Calculated properties

Crystal; Space group; Functional; Calculated energy gap [eV]; measured
rhombohedral Bi2GeTe4; R-3m; optB86b-vdW; 0.52; band gap 0.23 eV
tetragonal Tl2Sb; I4/mcm; r2SCAN meta-GGA; 0.00; -
rhombohedral ZrBH; R-3m; DFT (PBE); 0.00; -
CaFe2O4-type Y2SrO4; -; HSE06 hybrid DFT; 5.34; band gap 6.1 eV (vacuum-ultraviolet reflectance)
monoclinic WPO4N; Cc; r2SCAN meta-GGA; 2.12; -
RbPdP; P4/nmm; vdW-DF3-opt2; 0.00; -
orthorhombic KSbO2; Ama2; r2SCAN+rVV10; 2.78; -
tetragonal PdP4S5; P42/mnm; r2SCAN+rVV10; 1.47; -